First-principles data

TaGeSi in I4mm, No. 107, uniaxial strain ε = -2% along [110] by DFT (PBE) -> lattice constant a 3.311 Å, c 8.427 Å, mass per unit volume 10.13 g/cm^3, mean NN distance 2.696 Å, smallest first-neighbour distance of silicon 2.687 Å, longest Si–X distance (X = first-shell neighbor) 2.853 Å
ZrTiO4 in Cmmm, +3.6% biaxial strain in the (001) plane by hybrid DFT (HSE06) -> theoretical VBM–CBM gap 3.6 eV; vs lab value: unstrained ZrTiO4 (alloy, Pbcn): band gap 3.65 eV (diffuse reflectance at room temperature)
BaAlSn in P-6m2 by DFT (r2SCAN) -> near-Fermi-level density of states (DOS, window half-width ≈ 0.2 eV) 0.455 states/eV per atom, mean carrier speed at the Fermi energy 5.320 10⁵ m/s, arithmetic mean of the Voigt and Reuss shear moduli 30.81 GPa, Young's modulus E in the Hill approximation 73.93 GPa, elastic stiffness constant C11 96.53 GPa, elastic stiffness constant C12 28.83 GPa
InN in F-43m by DFT (PBEsol) -> average volume per atom 16 A^3/atom; vs lab value: InN (P63mc): volume 15.39 Å³/atom (diffraction)